Calculations on Ta$_3$HfC$_4$ (C2/m) with DFT (r2SCAN) yield a calculated band gap of 0.00 eV.
Calculations on lanarkite-type lead oxymolybdate (-1% uniaxial strain along [010]) with LAK yield a calculated smallest direct gap of 3.317 eV.
Calculations on Sn$_3$SiS$_2$Se$_6$ (P-3m1) with PBE+D3(BJ) yield a hole mass (harmonic mean over directions) of 1.935 m_e.
Calculations on InYN$_2$ (C2/m) (-2% uniaxial strain along [100]) with MACE-MPA-0 (machine-learned potential) yield an energy relative to the unstrained cell of 4.649 meV/atom and a uniaxial stress, positive in tension of -5.365 GPa.
Calculations on zinc-blende SiSn with optB88-vdW yield a volume of 28.2 Å³ per atom.
With Stillinger-Weber (force field), we obtain for Cd$_3$ZnS$_4$ (Amm2) (Ima2 order) a volume of 23.5 Å³ per atom.
With DFT (PBEsol), we obtain for SnPb$_6$Te$_7$ (R-3) a formation energy of -0.36 eV per atom.
With HSE06@PBE, we obtain for GeHf$_2$N$_4$ (Pm) a calculated band gap of 2.39 eV.
Calculations on CSi$_{11}$ (R3) with DFT-LDA yield a formation energy of 0.09 eV per atom.
Calculations on WMo3O12 (Pm) (+2.4% biaxial strain in the (001) plane) with r2SCAN+rVV10 (remark: without LO-TO splitting) yield a highest zone-center phonon frequency of 1057 cm⁻¹.
With MACE-MPA-0+D3(BJ) (machine-learned potential), we obtain for PtSnS$_4$ (P2/m) (-2.25% biaxial strain in the (001) plane, other dimensions held) (remark: without LO-TO splitting) a highest zone-center phonon frequency of 336 cm⁻¹.
Calculations on NiCoSi$_2$ (Pmn2$_1$) with DFT (PBE) yield a density of states within about 0.2 eV of the Fermi level of 0.356 states/eV per atom.
With AM05, we obtain for ThGeTe (I4/mmm) (remark: doubtful) a density of states within about 0.2 eV of the Fermi level of 0.156 states/eV per atom.
Calculations on a 2D form of VHfTe$_4$ with DFT (PBEsol) yield a density of states within about 0.2 eV of the Fermi level of 0.532 states/eV per atom, a spin polarisation near the Fermi level of 54.08 % and a largest spin moment on one atom of 1.355 μB.
With DFT (PBE), we obtain for W$_3$Nb$_2$ (Fmmm) a formation energy of -0.05 eV per atom.
With DFT (PBEsol), we obtain for tungsten(VI) sulfide (Pm-3m) (+2.4% biaxial strain in the (111) plane) a volume of 25.4 Å³ per atom.
With DFT (PBE), we obtain for Cu$_2$NiCoTi$_4$ (P4mm) (+2.4% biaxial strain in the (110) plane) a density of states within about 0.2 eV of the Fermi level of 0.888 states/eV per atom, a spin polarisation near the Fermi level of -17.96 %, a largest spin moment on one atom of 1.086 μB, an energy relative to the unstrained cell of 11.15 meV/atom and a mean in-plane stress, positive in tension of 5.218 GPa.
Calculations on ZnCd$_3$Se$_4$ (Cm) (+2% biaxial strain in the (010) plane) with DFT (PBEsol) yield a hole mass (harmonic mean over directions) of 0.144 m_e, an energy relative to the unstrained cell of 4.999 meV/atom and a mean in-plane stress, positive in tension of 1.634 GPa.
Calculations on Mo$_5$W$_3$N$_8$ (C2/m) (+2% uniaxial strain along [001]) with DFT (PBEsol) yield a volume of 9.9 Å³ per atom.
With MACE-MPA-0 (machine-learned potential), we obtain for Al$_2$PtCo (P4/mmm) a lowest optical phonon at the zone centre (negative if imaginary) of 103.2 cm⁻¹.
Calculations on WZ gallium monoarsenide (-2% biaxial strain in the (10-10) plane) with HSE06@PBE yield a calculated smallest direct gap of 1.166 eV. When unstrained GaAs (zincblende, F-43m) is measured, the band gap is 1.42 eV (300 K, spectroscopic ellipsometry).
Calculations on TaZrSi$_4$ (F222) with PET-OMAD-S (machine-learned potential) yield a lowest optical phonon at the zone centre (negative if imaginary) of 147.0 cm⁻¹.
Calculations on AlGaNP (P3m1) (-2% biaxial strain in the (0001) plane) with PET-OMAD-S+D3(BJ) (machine-learned potential) (remark: without LO-TO splitting) yield a highest zone-center phonon frequency of 543 cm⁻¹.
Calculations on GaIn$_2$BiSe$_6$ (R3) with SevenNet-0 (machine-learned potential) yield a shear modulus (Hill average) of 7.29 GPa, a Young's modulus (Hill average) of 20.83 GPa, an elastic constant C11 of 66.41 GPa, an elastic constant C12 of 50.13 GPa, an elastic constant C13 of 34.71 GPa and an elastic constant C33 of 64.28 GPa.
With DFT (r2SCAN), we obtain for Nb$_2$S$_3$Se (P3m1) a density of states within about 0.2 eV of the Fermi level of 0.850 states/eV per atom.
Calculations on WSeTe (P-6m2) with DFT-LDA yield a volume of 21.8 Å³ per atom.
With WC, we obtain for cesium hexabromostannate(IV) (Fm-3m) (on the lattice of Cs2SnI6) a calculated band gap of 1.75 eV.
Calculations on NiRu$_3$ (P-6m2) (+2% biaxial strain in the (0001) plane) with DFT (PBEsol) yield a density of states within about 0.2 eV of the Fermi level of 0.979 states/eV per atom, a mean Fermi velocity of 4.090 10⁵ m/s, an energy relative to the unstrained cell of 19.19 meV/atom and a mean in-plane stress, positive in tension of 11.63 GPa.
With DFT (PBEsol), we obtain for HfGeSiO$_6$ (P2) a formation energy of -2.62 eV per atom.
With PET-OMat-S+D3(BJ) (machine-learned potential), we obtain for Bi$_6$PbSe$_{10}$ (R-3m) a formation energy of -0.42 eV per atom.
Calculations on RbNiGeO4 (Pna21) with DFT (r2SCAN) yield a largest spin moment on one atom of 1.970 μB.
Calculations on Ge$_2$CN$_4$ (Aea2) with DFT (PBEsol) (remark: doubtful) yield a formation energy of 0.04 eV per atom.